We ran PET-OMat-S (machine-learned potential) on hexagonal RuTiAs [#189] and found that its bulk modulus B0 is 187 GPa.
We ran GGA-PBEsol on monoclinic PtTiZr2Si4 [#6] (in the unit cell of Zr2TiNiSi4) and found that its room-temperature resistivity is 62.6 μΩ·cm.
When rhombohedral Zn5HgS4Te2 [#146] (+4.5% [11-20]/[0001] shear strain) is calculated with SCAN0, the calculated Eg is 2.30 eV.
We ran r2SCAN meta-GGA on IrAu3 [Pm-3m] (on the lattice of IrPd3) (remark: doubtful) and found that its density of states within about 0.2 eV of the Fermi energy is 0.690 states/eV per atom.
When monoclinic AlInSc2N4 [#8] is calculated with mBEEF, the effective mass of electrons is 0.54 mₑ.
When tetragonal CdAuNi2 [#123] is calculated with PET-MAD-S 1.6 (machine-learned potential) (remark: without LO-TO splitting), the highest-frequency Γ mode without LO–TO splitting is 225 1/cm.
When cubic zirconium disulfide [#227] is calculated with GGA-PBEsol, the minimum optical phonon frequency ω_min at the Γ point (imaginary modes negative) is 60.04 1/cm.
When tetragonal Ga2AuLa3 [#123] is calculated with vdW-DF2, the ΔEf is -0.67 eV per atom.
When tetragonal AlCd2AgSe4 [#82] (pressure: 2 GPa) is calculated with GW (G0W0 from r2SCAN), the calculated minimum direct band gap is 1.906 eV.
We ran r2SCAN meta-GGA on tetragonal ZnMgO2 [#141] (-0.8% axial strain in the [001] direction) and found that its lattice parameter along the a axis is 4.239 Å, its c-axis length is 8.448 Å, its density ρ is 5.325 g/cm³, its average distance from each atom to its closest neighbor is 2.087 Å, its min. Mg–1NN distance is 2.076 Å and its distance from magnesium to the furthest atom in its first coordination sphere is 2.120 Å.
We ran r2SCAN meta-GGA on orthorhombic Mo4GeSi7 [#25] and found that its room-temperature resistivity is 17.1 μΩ·cm.
We ran PET-MAD-S 1.6 (machine-learned potential) on hexagonal tungsten trisulfide [#191] and found that its largest normal-mode wavenumber at the simulation cell's Brillouin-zone center is 452.8 1/cm.
When rhombohedral CdCa2SO6 [#148] is calculated with HSE06 hybrid DFT, the effective mass of electrons is 0.45 mₑ.
We ran HSE12 on tetragonal Pd2PtSc [#123] (pressure: 10 GPa) and found that its density of states within about 0.2 eV of the Fermi energy is 0.350 states/eV per atom and its average Fermi velocity is 6.680 10⁵ m/s.
When rhombohedral tellurium disulfide [#166] is calculated with rev-vdW-DF2, the calculated minimum direct band gap is 0.364 eV.
We ran BEEF-vdW on ScHf3C2S2 [P3m1] and found that its atomic volume is 15.1 A^3/atom.
We ran GLLB-SC on zinc-blende beryllium oxide (biaxial ε∥ = +1.5%, (001) plane) and found that its calculated Eg is 10.82 eV. Experiment gives unstrained BeO (wurtzite, P63mc) a band gap of 10.6 eV.
When rhombohedral HfSc2MgO6 [#148] is calculated with MACE-MPA-0 (machine-learned potential) (remark: without LO-TO splitting), the highest-frequency Γ mode without LO–TO splitting is 629 1/cm.
We ran r2SCAN meta-GGA on orthorhombic Ni5Mn [#65] and found that its density ρ is 8.798 g/cm³, its average distance from each atom to its closest neighbor is 2.465 Å, its lattice parameter along the a axis is 3.527 Å, its unit-cell parameter b is 10.57 Å, its c-axis length is 3.528 Å and its average nearest-neighbor distance at the 12-coordinate Mn site is 2.505 Å.
When orthorhombic YTeBr [#59] ((001) biaxial strain, ε∥ = +2%, ε⊥ = 0) is calculated with evGW0@PBEsol, the calculated minimum direct band gap is 2.896 eV.
When trigonal Al3InP2Sb2 [#156] is calculated with r2SCAN meta-GGA, the ΔEf is -0.35 eV per atom.
When rhombohedral Ga4InP3Sb2 [#160] (biaxial ε∥ = -1.5%, (0001) plane) is calculated with r2SCAN meta-GGA, the lattice parameter along the a axis is 4.054 Å, the c-axis length is 50.87 Å, the density ρ is 5.023 g/cm³, the average distance from each atom to its closest neighbor is 2.450 Å, the min. Sb–1NN distance is 2.555 Å and the distance from antimony to the furthest atom in its first coordination sphere is 2.652 Å.
When monoclinic CaGeAs2O8 [#12] is calculated with MACE-MPA-0 (machine-learned potential) (remark: without LO-TO splitting), the highest-frequency Γ mode without LO–TO splitting is 894 1/cm.
We ran AM05 on rhombohedral HfHgF6 [#148] (remark: doubtful: it relaxed to a cell whose proportions differ from the given one's by over 8%) and found that its ΔEf is -3.11 eV per atom.
We ran HSE06 hybrid DFT on Hf2BTe [R-3m] and found that its density of states within about 0.2 eV of the Fermi energy is 0.331 states/eV per atom and its average Fermi velocity is 6.384 10⁵ m/s.
We ran MACE-MPA-0 (machine-learned potential) on rhombohedral SnHfZn2O6 [#146] and found that its ΔEf is -2.18 eV per atom.
We ran GGA-PBEsol on tetragonal FeLuNO [#123] and found that its longitudinal sound velocity vl (polycrystalline) is 5.768 km s⁻¹, its polycrystalline transverse sound velocity is 3.341 km s⁻¹ and its elastic Debye temperature θD is 490.6 K.
When monoclinic Bi2Br4ICl [#8] is calculated with MACE-MPA-0+D3(BJ) (machine-learned potential), the bulk modulus B0 is 9 GPa.
We ran GGA-PBEsol on trigonal GaAl2PBi2 [#156] and found that its bulk modulus B0 is 50 GPa.
When tetragonal BiCa4Se2I [#139] is calculated with DFT-LDA, the minimum optical phonon frequency ω_min at the Γ point (imaginary modes negative) is 60.18 1/cm.
When tetragonal SnPb2SrTe4 [#123] is calculated with HSE06 hybrid DFT, the bulk modulus B0 is 40 GPa.
When orthorhombic zirconium germanate [#65] (-2.25% axial strain in the [100] direction) is calculated with GGA-PBEsol, the elastic strain energy is 6.083 meV/atom and the σ_uniaxial (tensile > 0) is -7.677 GPa.